Calculated properties

At the hybrid DFT (HSE06) level, ScAgS₂ (scandium silver sulfide) in No. 160 shows a calculated band gap of 2.10 eV.
According to PET-OMAD-S (machine-learned potential), the (100) surface of TiTaSi4 in C2/m (6.8 Å film) has a surface formation energy of 1.49 J m⁻².
According to PET-OMAD-S (machine-learned potential), the (1 0 0) surface plane of IrNiSi₂ (iridium nickel silicide) in No. 31 (3.5 Å thick) has a surface formation energy of 2.02 J m⁻².
According to DFT (LDA), a neutral Si-on-Mo antisite defect (Si_Mo) in ordered W₀.₅Mo₀.₅Si₂ in No. 65 (48-atom simulation cell, with respect to the elemental phases) has a defect formation enthalpy ΔHf of 5.62 eV.
According to DFT (LDA), the (0 1 0) surface plane of CdMnZnTe₃ (cadmium manganese zinc telluride) in No. 44 (8.8 Å thick) has a largest atomic spin magnetic moment of 4.650 μ_B.
According to rev-vdW-DF2, a neutral vacancy on the Mo sublattice (V_Mo) in NbMoSe₄ (niobium molybdenum selenide) in No. 187 (24-atom simulation cell, with respect to the elemental phases) has a defect formation enthalpy ΔHf of 5.02 eV.
At the revPBE level, FeCoPtPdNi8 in Pm (remark: doubtful: it includes the strain energy of another functional's geometry) shows a mixing enthalpy with respect to Pm Fe₂PtPdNi₈ and Pm Co₂PtPdNi₈ of -0.195 meV per atom.
At the DFT-PBEsol level, the (1 0 0) surface plane of CoAgSn₂ intermetallic in No. 31 (5.8 Å thick) shows a density of states within about 0.2 eV of the Fermi energy of 0.845 states/eV per atom.
According to DFT-PBEsol, the (0 1 0) surface plane of Fe₃CoPdNi intermetallic in No. 38 (3.6 Å thick) has an electron work function of 4.52 eV.
According to DFT (r2SCAN), the (1 1 0) surface plane of InGaS₃ (indium gallium sulfide) in No. 12 (11.0 Å thick) has an average nearest-neighbor distance ⟨dNN⟩ of 2.297 Å, a geometric slab thickness excluding atomic radii of 10.29 Å and a shortest interatomic distance of 2.137 Å.
According to DFT-PBEsol, an As-on-N substitution (As_N) in NbW₂CN₂ in No. 187 (substituted fraction x = 1/8) has a density of states within about 0.4 eV of the Fermi energy of 0.276 states/eV per atom.
At the revPBE level, Mn₃Ge (manganese germanide) in No. 221 shows a density of states within about 0.4 eV of the Fermi energy of 1.047 states/eV per atom, a degree of spin polarisation around EF of 45.97 % and a largest atomic spin magnetic moment of 1.716 μ_B. Experimentally, Mn3Ge (hexagonal, P63/mmc) has an ordered moment of 2 μB (for Mn, neutron diffraction).
According to vdW-DF-C09, a neutral vacancy on the Sb sublattice (V_Sb) (5-fold site) in Sb₂AsS₂ in No. 12 (30-site supercell) has a density of states within about 0.4 eV of the Fermi energy of 0.338 states/eV per atom.
At the PBEsol+D3 level, a neutral vacancy on the Al sublattice (V_Al) (site 3 of 4) in ordered AlSe₀.₂₅S₀.₇₅ in No. 156 (32-atom simulation cell, with respect to the elemental phases) (remark: doubtful: it includes the strain energy of another functional's geometry) shows a defect formation enthalpy ΔHf of 2.95 eV.
At the DFT (r2SCAN) level, the (1 0 0) surface plane of Zr₅C₂N₃ in No. 12 (3.6 Å thick) shows an electron work function of 2.68 eV.
According to DFT-PBEsol, a neutral vanadium-on-Nb antisite defect in VTaNbC₃ (vanadium tantalum niobium carbide) in No. 156 (24-atom simulation cell, with respect to the elemental phases) has a defect formation enthalpy ΔHf of 0.40 eV.
At the PW91 level, the (1 0 0) surface plane of AuCu₂Sn intermetallic in No. 40 (8.9 Å thick) shows a calculated band gap of 0.00 eV.
At the rev-vdW-DF2 level, an In-on-Ge substitution (In_Ge) (site 2 of 4) in Ge₄OS₃ in No. 6 (25% In doping) shows a lattice parameter a of 4.923 Å, a b of 3.522 Å, a c-axis length of 9.396 Å, an average nearest-neighbor distance at the 3-coordinate dopant site of 2.591 Å and a change in cell volume per atom of 2.818 %.
According to DFT (r2SCAN), CaCu₂Pt₃ intermetallic in No. 65 has a ρ of 12.45 g/cc, an average nearest-neighbor distance ⟨dNN⟩ of 2.644 Å, a lattice parameter a of 5.054 Å, a b of 9.239 Å, a c-axis length of 4.299 Å and an average nearest-neighbor distance around Cu (CN = 6) of 2.568 Å.
According to DFT-PBEsol, O substituting for N (site 1 of 8) in Ta3Nb5N8 in P3m1 (4.17% O) has a lattice parameter a of 2.930 Å, a c-axis length of 22.93 Å, an average nearest-neighbor distance at the 6-coordinate dopant site of 2.238 Å and a change in cell volume per atom of 0.070 %.
According to HSE06@PBE, the (110) surface of NbNO in I41md (5.6 Å film) has a calculated lowest direct bandgap of 3.352 eV. In experiments on NbNO (P21/c), the optical gap is 2.1 eV (at an unstated temperature, on a film).
At the DFT (LDA) level, Ti2HfCN2 in Immm shows a density of states within about 0.2 eV of the Fermi energy of 0.338 states/eV per atom.
At the DFT (r2SCAN) level, an ultrathin sheet of ordered W₀.₅Mo₀.₅Se₀.₅S₀.₅Te (remark: doubtful) shows an EA of 4.49 eV.
According to PET-MAD-S 1.6+D3(BJ) (machine-learned potential), a sheet of MoPBr in P63mc (3 layers) has a cleavage energy Ecl of 0.59 J m⁻².
According to DFT-PBE, the (112̄0) surface plane of PbCdTe₂ (lead cadmium telluride) in No. 166 (6.7 Å thick) has an average nearest-neighbor distance ⟨dNN⟩ of 2.932 Å, a geometric slab thickness excluding atomic radii of 4.570 Å and a shortest interatomic distance of 2.805 Å.
According to DFT-PBE, a neutral Ni-on-Co antisite defect (Ni_Co) in NiCoSi₄ (nickel cobalt silicide) in No. 166 (24-site supercell) has a density of states within about 0.4 eV of the Fermi energy of 0.194 states/eV per atom.
According to PBE+D3(BJ), an ultrathin sheet of β-InSe (3 monolayers) has a cleavage energy Ecl of 0.29 J m⁻².
At the revPBE level, the (11-20) surface of K2PtSi2 in P-3m1 (8.6 Å film) shows a VBM depth below vacuum of 3.45 eV.
At the hybrid DFT (HSE06) level, a (0001) film of Al2O3 (about 9 Å thick, with In for the outermost Al) shows a calculated band gap of 3.45 eV.
According to r2SCAN+rVV10, the (0 1 0) surface plane of InGaAlN₃ (indium gallium aluminum nitride) in No. 8 (14.7 Å thick) has an EA of 3.83 eV.
According to DFT-PBE, a neutral P-on-As antisite defect (P_As) (site 2 of 2) in ordered In₀.₈Ga₀.₂P₀.₆As₀.₄ in No. 8 (30-site supercell) has a mean outward displacement of first-shell atoms from the defect site of -0.067 Å and a largest displacement of a host atom of 0.072 Å.
At the DFT (r2SCAN) level, rutile (TiO₂) shows a calculated largest energy gap near the Fermi level of 2.212 eV and a calculated electronic gap between occupied and empty levels of 2.212 eV. When it is measured, the band gap is 3.0 eV (rutile).